Calculated properties

With PBEsol+DMFT, we obtain for MgNi2Zr in Fm-3m a largest lasting magnetic moment of any d shell in the paramagnetic regime of 0.089 μ_B, a max. instantaneous d moment of 0.993 μ_B and a quasiparticle mass renormalization of 1.236.
With HSE, we obtain for Ni3Cu in Pmm2 a calculated band-gap energy of 0.00 eV.
Calculations on AgCoRu6 in P2/m with r²SCAN yield a cell volume per atom of 13.8 Å^3/atom.
With r2SCAN+D3(BJ), we obtain for C4H5BrClN3 in P-1 a cell volume per atom of 11.8 Å^3/atom. As measured, C4H5BrClN3 (P-1) has a volume of 11.97 Å³/atom (158 K, diffraction).
With GAM, we obtain for Sc4Se5Te in C2 a cell volume per atom of 26.5 Å^3/atom.
Calculations on anti-ReO3 Cu3N (+0.8% (110) biaxial strain) with LDA yield a cell volume per atom of 13.1 Å^3/atom. Measurements on unstrained Cu3N (Pm-3m) find a volume of 13.87 Å³/atom (diffraction).
With PET-OMat-S (machine-learned potential), we obtain for B3CFeMn3 in Pm ((001)-plane biaxial strain: +2.4%, cell clamped out of plane) a strain energy of 15.16 meV/atom and an average in-plane stress (σ_xx + σ_yy)/2 (tensile > 0) of 11.94 GPa.
With GGA-PBEsol, we obtain for CoAu3 in Pm-3m (remark: not the ground state) an electronic DOS in a window of about ±0.2 eV centered on the Fermi energy of 1.608 states/eV per atom, a Fermi velocity averaged over the Fermi surface of 1.944 10⁵ m/s, a VRH shear modulus G of 11.13 GPa, a Young's modulus E in the Hill approximation of 32.64 GPa, an elastic stiffness coefficient c11 of 167.2 GPa and an elastic stiffness coefficient c12 of 160.0 GPa.
With r²SCAN, we obtain for AuCs3PRb2Sb in R3m a conduction-band effective mass of 0.24 m_0.
With r2SCAN+D3(BJ)-ATM, we obtain for Y5TiZn6 in Immm a cell volume per atom of 20.9 Å^3/atom.
Calculations on N8Si3Sn3 in C2 with GGA-PBEsol yield a calculated minimum direct band gap of 1.404 eV.
With GGA-PBEsol, we obtain for BrCl5Cs2Ge in I4mm a bulk modulus of 12 GPa.
Calculations on Mn2Co3Ni5 in P4/mmm with GGA-PBEsol yield an enthalpy of formation of 0.03 eV atom⁻¹.
Calculations on CdSSeSn in P2/m with r²SCAN yield a unit cell dimension a of 7.006 Å, a unit-cell parameter b of 4.093 Å, a c of 7.084 Å, a crystallographic density D_x of 5.941 g cm⁻³, an average nearest-neighbor distance of 2.836 Å and a lattice angle β of the conventional cell of 109.7 °.
Calculations on CdO6Sc2Sn in R3 with GGA-PBEsol yield a θ_D from the mean sound velocity of 485.1 K.
With N12-SX, we obtain for BrCrI2 in Cmcm (remark: not the ground state; doubtful: it includes the strain energy of another functional's geometry) a structural energy difference relative to the Ama2 form of -3.54 meV/atom.
With MACE-MPA-0+D3(BJ) (machine-learned potential), we obtain for Sb4S3Se2Te in P3m1 (-1.5% uniaxial strain along [1-100]) a strain energy of 0.699 meV/atom and a tension-positive uniaxial stress of -0.562 GPa.
With DD-r2SCANH, we obtain for 2H-AgAlO2 a calculated band-gap energy of 3.27 eV. In the lab, AgAlO2 (Pna21) shows a band gap of 2.95 eV (powder).
With OFR2, we obtain for Mo5Ti3 in Pbam (remark: doubtful: it includes the strain energy of another functional's geometry) a structural energy difference relative to the Cmmm form of 40.10 meV/atom.
With r²SCAN, we obtain for BaN2NbO8 in P-3m1 an electronic DOS in a window of about ±0.4 eV centered on the Fermi energy of 0.200 states/eV per atom.
With GGA-PBEsol, we obtain for CdSn5Te6 in C2/m (+1% [010] uniaxial strain) a cell volume per atom of 30.3 Å^3/atom.
Calculations on Mg8TiSi3S16 in Pm with evGW0@r2SCAN yield a calculated minimum direct band gap of 4.447 eV.
Calculations on Hf3Zr3CoBi2 in P-62m with r²SCAN yield a crystallographic density D_x of 10.99 g cm⁻³, an average nearest-neighbor distance of 2.824 Å, a unit cell dimension a of 7.843 Å, a c of 3.647 Å and a ⟨d⟩ from the Co site to its 6 NNs of 2.573 Å.
With r²SCAN, we obtain for Al8CoCuNi4 in P2/m a ⟨d⟩ from the Cu site to its 14 NNs of 2.642 Å.
Calculations on F6KRuTl in F-43m with LDA (remark: doubtful: the average over energy may be far from the value at the Fermi level itself, and can even change the other way) yield an electronic DOS in a window of about ±0.2 eV centered on the Fermi energy of 0.856 states/eV per atom.
With r2SCAN+D3(BJ), we obtain for C10H9ClN2O in P-1 (remark: doubtful: the cell isn't fully relaxed) a cell volume per atom of 9.7 Å^3/atom. In experiments on it, the volume is 10.47 Å³/atom (294 K, diffraction).
With MS-B86bl, we obtain for CeCuO3 in R-3c an electronic DOS in a window of about ±0.2 eV centered on the Fermi energy of 0.595 states/eV per atom.
Calculations on TaV2Ti2Si10 in I4/mmm with r²SCAN yield an electronic DOS in a window of about ±0.4 eV centered on the Fermi energy of 0.463 states/eV per atom.
Calculations on F3In2P3Sc2 in C2 with LAK (remark: doubtful: it includes the strain energy of another functional's geometry) yield an enthalpy of formation of -1.96 eV atom⁻¹.
With GGA-PBEsol, we obtain for tetragonal CaO3Ti (-3% (001) biaxial strain) a cell volume per atom of 10.6 Å^3/atom. In the lab, unstrained CaO3Ti (I4/mcm) shows a volume of 11.76 Å³/atom (298 K, diffraction).
Calculations on Ta7Ti in P4/mmm (-1% [001] uniaxial strain) with EAM (force field) yield a cell volume per atom of 17.9 Å^3/atom.
With GGA-PBEsol, we obtain for Mo6W in C2/m (-0.8% (001) biaxial strain) a cell volume per atom of 15.3 Å^3/atom.